DFT results

With PET-OMAD-S (machine-learned potential), we obtain for SnSi2CGe2 in I-4m2 an energy of formation of 0.4 eV/atom.
With PBE, we obtain for AlInN2 in R-3m an energy of formation of -0.3 eV/atom.
In experiments on Si2N2O (Cmc21), the formation enthalpy is -888 kJ/mol, or -1.84 eV/atom (powder, 298.15 K, Knudsen-cell mass spectrometry). Calculations on sinoite (Si2N2O) with SevenNet-0+D3(BJ) (machine-learned potential) yield an energy of formation of -1.8 eV/atom.
With PBEsol+D3(BJ), we obtain for Zn3CdO4 in P-43m (remark: doubtful: it includes the strain energy of another functional's geometry) an energy of formation of -1.3 eV/atom.